Computed values

Measurements on Al0.75Ga0.25N (alloy, wurtzite, P63mc) find a band gap of 5.25 eV (film, 300 K, deep-UV photoluminescence). We ran HSE06 on GaAl3N4 (C2/m) (at 8 GPa) and found that its computed bandgap is 4.9 eV.

In experiments on SiP (Cmc21) at ambient pressure, the band gap is 1.71 eV. When SiP (R3m) (at 2 GPa) is calculated with HSE06+D3(BJ), the computed bandgap is 0.4 eV.